scheelite scandium vanadate by DFT (r2SCAN) -> theoretical direct band gap 2.77 eV [lab value: ScVO4 (I41/amd): optical gap 3.49 eV (77 K, lowest band of the luminescence excitation spectrum)]
CoPd in Cmcm, orthorhombic, (001) surface plane, top layer CoPd, then CoPd by DFT (r2SCAN) -> atom-projected moment m of the Co atoms closest to the surface 2.16 μB, atom-projected moment m of the Pd atoms closest to the surface 0.26 μB
Rb2Pt3S4 in Fmmm, Rb on Pt's site, site 8e at 0.25 0.25 0, in the growth that favours it most by r2SCAN+rVV10 with HSE06 band edges (remark: further charges may be stable) -> formation energy for EF in the middle of the band gap 2.03 eV
bixbyite indium oxide, C_O by hybrid DFT (HSE06) (remark: C_O(+6) may not be converged; shallow levels aren't counted) -> q_max (most positive stable charge) 6 e
CH3CoNa3O7P2 in P21/m, (001) surface, ending in 2 Na over O, from the bulk band edges by hybrid DFT (HSE06) -> ionization potential 3.86 eV
LiO8Ta3 in C2/c, monoclinic, H_i by DD-RSH-CAM -> free-to-bound emission linewidth at 300 K (hole capture in charge state 0) 0.62 eV
4H-SiC in P63mc, vacancy of Si next to a vacancy of Si by hybrid DFT (HSE06) (remark: v_Si–v_Si(0) can rearrange into a lower defect; v_Si–v_Si(-1) can rearrange into a lower defect; the host may rearrange around v_Si–v_Si(-1)) -> ε(1−/0) − Ev 1.66 eV, Ec − ε(1−/0) 1.48 eV
B2InO6Sc in R-3, rhombohedral, (01-12) surface plane, top layer half a plane of O, then half a plane of B2O2, half a plane of O and ScIn by DFT (r2SCAN) -> γ_surf 1.08 J/m^2
alpha-germanium selenide in Pnma, orthorhombic, As_Se by r2SCAN+rVV10 with HSE06 band edges -> ε(1−/0) − Ev 0.05 eV, Ec − ε(1−/0) 1.31 eV
monoclinic zirconia, Nb_Zr-Mg_Zr associate by DFT (r2SCAN) (remark: the host may rearrange around Mg_Zr–Nb_Zr(+1)) -> metastable ε(0/1+) − Ev 0.53 eV
AgGaTeS in I212121, (110) surface, ending in S over AgGa, from the bulk band edges by r2SCAN+rVV10 -> ionization potential 5.67 eV
monoclinic HfO2 in P21/c, Sn on Hf's site next to interstitial F by hybrid DFT (HSE06) (remark: Sn_Hf–F_i(+1) can rearrange into a lower defect; Sn_Hf–F_i(+1) is lower with its parts further apart; Sn_Hf–F_i can rearrange into a lower defect) -> ε(0/1+) − Ev 0.60 eV, Ec − ε(0/1+) 5.08 eV